Simulation summary

At the Boltzmann equation in PET-MAD, on a structure that the potential relaxed and DFT didn't level, ordered Zr0.5Ti0.5O2 (P2/c) (temperature: 300) shows a MLIP-BTE ⟨κ_lat⟩ at 300 K of 5.64 W/mK, a largest eigenvalue of the κl tensor at 300 K (MLIP + BTE) of 7.14 W/mK, a lowest principal lattice thermal conductivity (LTC) at 300 K from a phonon BTE calculation with a machine learning potential (MLP) of 3.89 W/mK, a κL,max/κL,min at 300 K (MLIP, BTE) of 1.84, a direction-averaged LTC in the isotopically pure limit at 300 K (MLP-based phonon BTE) of 5.68 W/mK and an average fractional linewidth Γ/ω at T = 300 K from the phonon BTE with an ML potential of 2.70 %.
According to Boltzmann equation in PET-MAD, on a structure that the potential relaxed and DFT didn't, Be4Sn2O7 (P63mc) (temperature: 300) has a MLIP-BTE ⟨κ_lat⟩ at 300 K of 7.08 W/mK, a largest eigenvalue of the κl tensor at 300 K (MLIP + BTE) of 7.10 W/mK, a lowest principal lattice thermal conductivity (LTC) at 300 K from a phonon BTE calculation with a machine learning potential (MLP) of 7.07 W/mK, a κL,max/κL,min at 300 K (MLIP, BTE) of 1.00, a direction-averaged LTC in the isotopically pure limit at 300 K (MLP-based phonon BTE) of 7.27 W/mK and an average fractional linewidth Γ/ω at T = 300 K from the phonon BTE with an ML potential of 1.46 %.
According to Boltzmann equation in PET-MAD, on a structure that the potential relaxed and DFT didn't, ordered Ga0.75Al0.25N (I-42m) (temperature: 300) has a MLIP-BTE ⟨κ_lat⟩ at 300 K of 119.71 W/mK, a largest eigenvalue of the κl tensor at 300 K (MLIP + BTE) of 121.73 W/mK, a lowest principal lattice thermal conductivity (LTC) at 300 K from a phonon BTE calculation with a machine learning potential (MLP) of 115.68 W/mK, a κL,max/κL,min at 300 K (MLIP, BTE) of 1.05, a direction-averaged LTC in the isotopically pure limit at 300 K (MLP-based phonon BTE) of 131.18 W/mK and an average fractional linewidth Γ/ω at T = 300 K from the phonon BTE with an ML potential of 0.32 %.
At the Boltzmann equation in PET-MAD, on a structure that the potential relaxed and DFT didn't level, Mo3Zn2O8 (P6_3mc) (temperature: 300) shows a MLIP-BTE ⟨κ_lat⟩ at 300 K of 9.22 W/mK, a largest eigenvalue of the κl tensor at 300 K (MLIP + BTE) of 10.76 W/mK, a lowest principal lattice thermal conductivity (LTC) at 300 K from a phonon BTE calculation with a machine learning potential (MLP) of 6.13 W/mK, a κL,max/κL,min at 300 K (MLIP, BTE) of 1.76, a direction-averaged LTC in the isotopically pure limit at 300 K (MLP-based phonon BTE) of 9.44 W/mK and an average fractional linewidth Γ/ω at T = 300 K from the phonon BTE with an ML potential of 1.44 %.
At the Boltzmann equation in PET-OMat, on a structure that the potential relaxed and DFT didn't level, Ir2MnO4 (Fd-3m) (temperature: 300) shows a MLIP-BTE ⟨κ_lat⟩ at 300 K of 29.10 W/mK, a largest eigenvalue of the κl tensor at 300 K (MLIP + BTE) of 29.10 W/mK, a lowest principal lattice thermal conductivity (LTC) at 300 K from a phonon BTE calculation with a machine learning potential (MLP) of 29.10 W/mK, a κL,max/κL,min at 300 K (MLIP, BTE) of 1.00, a direction-averaged LTC in the isotopically pure limit at 300 K (MLP-based phonon BTE) of 29.35 W/mK and an average fractional linewidth Γ/ω at T = 300 K from the phonon BTE with an ML potential of 0.35 %.
According to Boltzmann equation in PET-OMat, on a structure that the potential relaxed and DFT didn't, CuGdO2 (R-3m) (temperature: 300) (remark: without scattering by spins) has a MLIP-BTE ⟨κ_lat⟩ at 300 K of 14.50 W/mK, a largest eigenvalue of the κl tensor at 300 K (MLIP + BTE) of 17.32 W/mK, a lowest principal lattice thermal conductivity (LTC) at 300 K from a phonon BTE calculation with a machine learning potential (MLP) of 13.08 W/mK, a κL,max/κL,min at 300 K (MLIP, BTE) of 1.32, a direction-averaged LTC in the isotopically pure limit at 300 K (MLP-based phonon BTE) of 14.68 W/mK and a 300 K lattice thermal conductivity (LTC) along a from the Peierls–Boltzmann equation using a machine-learned potential of 13.08 W/mK.
According to Boltzmann equation in PET-MAD, on a structure that the potential relaxed and DFT didn't, NiPd3O8 (C2/m) (temperature: 300) has a MLIP-BTE ⟨κ_lat⟩ at 300 K of 27.74 W/mK, a largest eigenvalue of the κl tensor at 300 K (MLIP + BTE) of 35.29 W/mK, a lowest principal lattice thermal conductivity (LTC) at 300 K from a phonon BTE calculation with a machine learning potential (MLP) of 21.93 W/mK, a κL,max/κL,min at 300 K (MLIP, BTE) of 1.61, a direction-averaged LTC in the isotopically pure limit at 300 K (MLP-based phonon BTE) of 28.68 W/mK and an average fractional linewidth Γ/ω at T = 300 K from the phonon BTE with an ML potential of 0.70 %.
According to Boltzmann equation in PET-MAD, on a structure that the potential relaxed and DFT didn't, SnAs3 (P2/m) (temperature: 300) has a MLIP-BTE ⟨κ_lat⟩ at 300 K of 11.26 W/mK, a largest eigenvalue of the κl tensor at 300 K (MLIP + BTE) of 24.52 W/mK, a lowest principal lattice thermal conductivity (LTC) at 300 K from a phonon BTE calculation with a machine learning potential (MLP) of 2.15 W/mK, a κL,max/κL,min at 300 K (MLIP, BTE) of 11.38, a direction-averaged LTC in the isotopically pure limit at 300 K (MLP-based phonon BTE) of 11.51 W/mK and an average fractional linewidth Γ/ω at T = 300 K from the phonon BTE with an ML potential of 0.56 %.
According to Boltzmann equation in PET-OMat, on a structure that the potential relaxed and DFT didn't, VLu3O6 (Ia-3) (temperature: 300) has a MLIP-BTE ⟨κ_lat⟩ at 300 K of 3.11 W/mK, a largest eigenvalue of the κl tensor at 300 K (MLIP + BTE) of 3.11 W/mK, a lowest principal lattice thermal conductivity (LTC) at 300 K from a phonon BTE calculation with a machine learning potential (MLP) of 3.11 W/mK, a κL,max/κL,min at 300 K (MLIP, BTE) of 1.00, a direction-averaged LTC in the isotopically pure limit at 300 K (MLP-based phonon BTE) of 3.11 W/mK and an average fractional linewidth Γ/ω at T = 300 K from the phonon BTE with an ML potential of 3.37 %.
At the Boltzmann equation in PET-MAD, on a structure that the potential relaxed and DFT didn't level, LiNi3CoO8 (R-3m) (temperature: 300) shows a MLIP-BTE ⟨κ_lat⟩ at 300 K of 29.69 W/mK, a largest eigenvalue of the κl tensor at 300 K (MLIP + BTE) of 32.42 W/mK, a lowest principal lattice thermal conductivity (LTC) at 300 K from a phonon BTE calculation with a machine learning potential (MLP) of 24.24 W/mK, a κL,max/κL,min at 300 K (MLIP, BTE) of 1.34, a direction-averaged LTC in the isotopically pure limit at 300 K (MLP-based phonon BTE) of 30.61 W/mK and an average fractional linewidth Γ/ω at T = 300 K from the phonon BTE with an ML potential of 1.10 %.
At the Boltzmann equation in PET-MAD, on a structure that the potential relaxed and DFT didn't level, HfSi2As2S2 (P-3m1) (temperature: 300) shows a MLIP-BTE ⟨κ_lat⟩ at 300 K of 25.00 W/mK, a largest eigenvalue of the κl tensor at 300 K (MLIP + BTE) of 37.18 W/mK, a lowest principal lattice thermal conductivity (LTC) at 300 K from a phonon BTE calculation with a machine learning potential (MLP) of 0.64 W/mK, a κL,max/κL,min at 300 K (MLIP, BTE) of 57.98, a direction-averaged LTC in the isotopically pure limit at 300 K (MLP-based phonon BTE) of 25.35 W/mK and an average fractional linewidth Γ/ω at T = 300 K from the phonon BTE with an ML potential of 1.10 %.
At the Boltzmann equation in PET-MAD, on a structure that the potential relaxed and DFT didn't level, Lu3BiMo2O12 (P2/c) (temperature: 300) shows a MLIP-BTE ⟨κ_lat⟩ at 300 K of 2.57 W/mK, a direction-averaged LTC in the isotopically pure limit at 300 K (MLP-based phonon BTE) of 2.57 W/mK, an average fractional linewidth Γ/ω at T = 300 K from the phonon BTE with an ML potential of 3.25 %, a relative coherence contribution to the lattice thermal conductivity at 300 K (BTE, machine-learned potential) of 19.40 %, a MLIP-BTE ratio of four-phonon to total scattering for heat-conducting modes at T = 300 K of 5.6 % and a phonon MFP at 50% of cumulative κL at 300 K from the Boltzmann transport equation with an MLIP of 30.0 nm.
At the Boltzmann equation in PET-MAD, on a structure that the potential relaxed and DFT didn't level, CdMg2Sb2 (P4_2/nmc) (temperature: 300) shows a MLIP-BTE ⟨κ_lat⟩ at 300 K of 1.00 W/mK, a largest eigenvalue of the κl tensor at 300 K (MLIP + BTE) of 1.08 W/mK, a lowest principal lattice thermal conductivity (LTC) at 300 K from a phonon BTE calculation with a machine learning potential (MLP) of 0.84 W/mK, a κL,max/κL,min at 300 K (MLIP, BTE) of 1.28, a direction-averaged LTC in the isotopically pure limit at 300 K (MLP-based phonon BTE) of 1.00 W/mK and an average fractional linewidth Γ/ω at T = 300 K from the phonon BTE with an ML potential of 3.60 %.
Experimentally, GaTe (C2/m) has a thermal conductivity of 8 W/(m K) (single crystal, 300 K, laser flash). According to Boltzmann equation in PET-MAD, on a structure that the potential relaxed and DFT didn't, gallium monotelluride (P6_3/mmc) (temperature: 300, grain: 50) has a MLIP-BTE ⟨κ_lat⟩ at 300 K of 16.08 W/mK, a largest eigenvalue of the κl tensor at 300 K (MLIP + BTE) of 23.34 W/mK, a lowest principal lattice thermal conductivity (LTC) at 300 K from a phonon BTE calculation with a machine learning potential (MLP) of 1.57 W/mK, a κL,max/κL,min at 300 K (MLIP, BTE) of 14.85, a direction-averaged LTC in the isotopically pure limit at 300 K (MLP-based phonon BTE) of 16.83 W/mK and an average fractional linewidth Γ/ω at T = 300 K from the phonon BTE with an ML potential of 0.63 %.
At the Boltzmann equation in PET-MAD, on a structure that the potential relaxed and DFT didn't level, SbBO4 (I-4) (temperature: 300) shows a MLIP-BTE ⟨κ_lat⟩ at 300 K of 11.13 W/mK, a largest eigenvalue of the κl tensor at 300 K (MLIP + BTE) of 12.54 W/mK, a lowest principal lattice thermal conductivity (LTC) at 300 K from a phonon BTE calculation with a machine learning potential (MLP) of 8.32 W/mK, a κL,max/κL,min at 300 K (MLIP, BTE) of 1.51, a direction-averaged LTC in the isotopically pure limit at 300 K (MLP-based phonon BTE) of 11.20 W/mK and an average fractional linewidth Γ/ω at T = 300 K from the phonon BTE with an ML potential of 1.22 %.
According to Boltzmann equation in PET-MAD, on a structure that the potential relaxed and DFT didn't, lutetium oxide bromide (P4/nmm) (temperature: 300) has a MLIP-BTE ⟨κ_lat⟩ at 300 K of 5.95 W/mK, a largest eigenvalue of the κl tensor at 300 K (MLIP + BTE) of 8.67 W/mK, a lowest principal lattice thermal conductivity (LTC) at 300 K from a phonon BTE calculation with a machine learning potential (MLP) of 0.51 W/mK, a κL,max/κL,min at 300 K (MLIP, BTE) of 17.15, a direction-averaged LTC in the isotopically pure limit at 300 K (MLP-based phonon BTE) of 5.99 W/mK and an average fractional linewidth Γ/ω at T = 300 K from the phonon BTE with an ML potential of 1.70 %.